DFT results

According to HSE06@PBE, an ordered InP0.5As0.5(110) slab in I-42d, No. 122 (8.4 Å film) has an electron affinity χ of 3.74 eV.

At the LDA level, an atomically thin sheet of GeTe in Ibam, No. 72 (2 layers) shows an electron affinity χ of 4.87 eV. Measurements on GeTe (R3m) find an electron affinity of 4.2 eV (2e+20 carriers per cm³, from Al-Al2O3-GeTe junction, tunnelling).

According to LDA, the (010) surface of TiIrO4 in Cmmm (9.8 Å film) has a WF of 6.32 eV.

According to SevenNet-0 (machine-learned potential), a zinc-blende CSn(110) slab (9.0 Å film, hydrogen-capped) has an excess energy per unit surface area vs. the bulk and free H2 molecules of -0.106 J m⁻².

At the HSE level, a B2NP(11-20) slab in R3m, No. 160 (7.2 Å film) shows a calculated bandgap energy of 1.16 eV.

At the r²SCAN level, an atomically thin sheet of AlClO in Pmmn, No. 59 (3 layers) shows an ionization potential (IP) of 8.24 eV.

According to vdW-DF-cx, a neutral F interstitial in MgZnO2 in R-3m (28-atom cell) has a total magnetization of the cell of 1 Bohr magnetons and a maximum spin magnetic moment on a single atom of 0.426 Bohr magnetons.

According to optB88-vdW, N substituting for S in NbSnS2Se2 in P2/m (1 in 8) has a ΔE_sub of 1.31 eV.

At the PET-OMat-S (machine-learned potential) level, Ge substituting for As in InAlAsBi in R3m (1 in 7) shows a ΔE_sub of 0.92 eV.

According to GGA-PBE, an ordered Sn0.5Ge0.25Si0.25(11-20) slab in P3m1, No. 156 (4.3 Å film, hydrogen-capped) has a distance between the slab's top and bottom atomic planes, not counting H of 2.302 Å and a d_min (non-H atoms only) of 2.416 Å.

At the optB86b-vdW level, Sb at the S position in GaIn3SSe3 in P3m1, No. 156 (under -3% of biaxial strain in the (0001) plane (on the ordered crystal's own axes), 1 in 4) (remark: doubtful: it includes the strain energy of another functional's geometry) shows a ΔE_sub of 2.45 eV.

At the LDA level, an O3Y2(0001) slab in R-3c, No. 167 (10.1 Å film) shows an ionization potential (IP) of 3.90 eV.

According to GGA-PBE, an O6SnSr2Ti(100) slab in I4/m, No. 87 (8.4 Å film) has a calculated E_g (direct) of 2.343 eV.

At the GGA-PBE level, zircon-type BNbO4 shows an a of 6.283 Å, a cell length c of 5.510 Å, a ρ of 5.121 g/cc, an average nearest-neighbor distance of 1.576 Å and an average bond length from Nb to its 8 closest atoms of 2.086 Å. When BNbO4 (I41/amd) is measured, a = 6.214, c = 5.476 Å (diffraction) and the density is 5.27 g/cm³ (zircon type, X-ray density).

At the GGA-PBEsol level, the (110) surface of Pd2LiBi in P4/mmm (4.8 Å film) shows a WF of 3.92 eV.

At the GGA-PBE level, the (010) surface of Sb4SeTe5 in Cm (4.2 Å film) shows an ionization potential (IP) of 5.00 eV.

According to GGA-PBE, H2KP in P21/m, No. 11 has an atomic volume of 21.1 Å^3/atom.

At the MACE-MPA-0 (machine-learned potential) level, a CaSnSr(010) slab in Pnma, No. 62 (7.7 Å film) shows a surface formation energy of 0.62 J m⁻².

At the SevenNet-0 (machine-learned potential) level, a BiNaSeTe(11-20) slab in R3m, No. 160 (8.7 Å film) shows a surface formation energy of 0.25 J m⁻².

At the vdW-DF-C09 level, a Pb5SSe2Te2(11-20) slab in R3m, No. 160 (6.6 Å film) shows an ionization potential (IP) of 4.60 eV.

According to LDA, an orthorhombic GePd(001) slab (12.4 Å film) has a WF of 4.73 eV.

At the GGA-PBE level, a CuRu3(111) slab in Pm-3m, No. 221 (4.3 Å film) shows a WF of 5.13 eV.

According to GGA-PBEsol, ordered Na0.5Li0.5O2 in P2/m, No. 10 has an atomic volume of 10.8 Å^3/atom.

At the MACE-MPA-0 (machine-learned potential) level, an ordered NiGe0.5Si0.5(010) slab in Pmn21, No. 31 (5.3 Å film) shows a surface formation energy of 1.50 J m⁻².